DFT results

When N3PSi [Cc] is calculated with QSGW with the vertex, the QP energy gap at the vertex-corrected QSGW level is 7.06 eV and the smallest direct gap in vertex-corrected quasiparticle self-consistent GW is 7.14 eV.

When AlC23NSi23 [Cm] is calculated with r2SCAN meta-GGA, the formation energy ΔEcp relative to the most competing phases is 25 meV atom⁻¹.

We ran HSE06 hybrid DFT on Cl6LuTm [C2] (remark: 4f levels left out) and found that its calculated minimum direct band gap is 6.48 eV.

When GeIn4Te4 [Pa-3] is calculated with HSE06 hybrid DFT, the calculated minimum direct band gap is 1.07 eV.

When HfN2Ti3(001) surface [Amm2] is calculated with r2SCAN+rVV10, the E_surf is 2.73 J/m^2.

When CuGaZr [F-43m] is calculated with r2SCANh, the average volume per atom is 17.6 A^3/atom.

When MgTiN2 [Pnma] is calculated with r2SCAN meta-GGA, the K0 is 174 GPa.

When BaGeNPtSc2Th [P4/nmm] is calculated with r2SCAN meta-GGA, the E_form is -1.28 eV per atom.

We ran r2SCAN meta-GGA on LiMnSe2(10-11) surface [P-3m1] and found that its work function φ is 4.81 eV.

When NaZnGa3GeTe4 [P213] is calculated with a learned potential, on slabs that it relaxed and DFT didn't, the average surface energy of the equilibrium crystal shape from slabs relaxed with a machine-learned potential rather than DFT is 0.46 J/m^2, the area fraction of the dominant facet family in the Wulff shape (MLIP-relaxed slabs, no DFT relaxation) is 85 %, the flatness of the Wulff construction from slabs optimized with a machine-learned interatomic potential and not with DFT is 1, the Wulff shape elongation (MLIP-relaxed slabs, no DFT relaxation) is 1 and the Wulff shape sphericity (MLIP-relaxed slabs, no DFT relaxation) is 0.93.

We ran r2SCAN+U ΔSCF, scaled to measurement on Ba4HfO6 [R-3c] and found that its estimated position of the lowest-energy 4f–5d absorption of trivalent cerium is 2.28 eV.

When GaNi2Si(0001) surface [P-6m2] (slab: large) is calculated with RPBE, the energy of hydrogen adsorption with the revised Perdew–Burke–Ernzerhof (RPBE) functional is -0.39 eV, the energy of chlorine adsorption with the revised Perdew–Burke–Ernzerhof (RPBE) functional is -0.93 eV and the RPBE adsorption energy difference E_ads(H) − E_ads(Cl) is 0.54 eV.

When Sc2InB3 [R-3m] is calculated with r2SCAN meta-GGA, the magnetization M is 0.00 μB/atom.

When BeGa2O4 [Cc] is calculated with r2SCAN meta-GGA, the magnetization M is 0.00 μB/atom.

When L12 Al3Sc is calculated with r2SCAN meta-GGA, the shear modulus of elasticity is 80 GPa and the modulus of elasticity is 188 GPa. Experimentally, it has a shear modulus of 68 GPa (L1_2, 298 K) and a Young's modulus of 166 GPa (L1_2, 298 K).

When LuO3Sb [Pnma] is calculated with r2SCAN meta-GGA, the average volume per atom is 14.2 A^3/atom.

We ran r2SCAN meta-GGA on Ag3Ni2Pt10Rh3(0001) surface [P-3m1] and found that its work function φ is 4.83 eV.

When AlCa5SbSi [Ima2] is calculated with r2SCAN meta-GGA, the site magnetic moment (max.) is 0.09 μB, the volume magnetization μ0M is 0.00 T, the spin polarization ratio at the Fermi energy (absolute value) is 92 % and the FM stabilisation energy against the most favourable competing order is 32 meV per magnetic atom.

We ran r2SCAN meta-GGA on GeNa2Pd3Pt3Si3 [Cm] and found that its magnetization M is 0.00 μB/atom.

When BeCO3 [I4_1/acd] is calculated with r2SCAN+rVV10, the calculated band-gap energy is 6.60 eV.

When KNO2Ti2 [P-3m1] is calculated with r2SCAN meta-GGA, the K0 is 167 GPa.

We ran r2SCAN meta-GGA on SiTe3Y [R-3] and found that its magnetization M is 0.00 μB/atom.

When B4Co4Zn [Immm] is calculated with r2SCAN meta-GGA, the calculated band-gap energy is 0.00 eV.

We ran HSE06 hybrid DFT on Al3GeN5Zn [Cm] and found that its calculated band-gap energy is 4.32 eV.

We ran HSE06 hybrid DFT on Ge9Sn [P2_1] and found that its calculated band-gap energy is 0.32 eV. Measurements on Ge0.9Sn0.1 (alloy, Fd-3m) find a smallest direct gap of 0.53 eV (film, 59 nm, 82 K, photovoltage spectroscopy).

When BOsRe2Si2Zr3(131) surface [Amm2] is calculated with r2SCAN meta-GGA, the E_surf is 2.62 J/m^2.

We ran r2SCAN meta-GGA on Pd27Sn26Zr25 [R3] and found that its density is 8.20 g/cc, its atomisation energy per atom is 5.14 eV per atom and its DOS at EF is 0.341 per eV per atom.

When O47Sb32Te [P1] is calculated with r2SCANh, the average volume per atom is 18.3 A^3/atom.

When CrF3O(101) surface [P4_1] is calculated with r2SCAN+U+rVV10 (remark: may be polar), the E_surf is 0.39 J/m^2.

We ran r2SCAN meta-GGA on C6Sb2Sn2Zr9 [P2/m] and found that its density is 7.11 g/cc, its formation energy ΔEcp relative to the most competing phases is 40 meV atom⁻¹, its atomisation energy per atom is 6.58 eV per atom and its DOS at EF is 0.31 per eV per atom.

We ran r2SCAN meta-GGA on Al19B42ScZr [Pm] and found that its shear modulus of elasticity is 117 GPa and its modulus of elasticity is 292 GPa.

When Fe2In2O7 [Fd-3m] is calculated with r2SCAN meta-GGA, the site magnetic moment (max.) is 1.82 μB, the volume magnetization μ0M is 0.00 T and the FM stabilisation energy against the most favourable competing order is -323 meV per magnetic atom.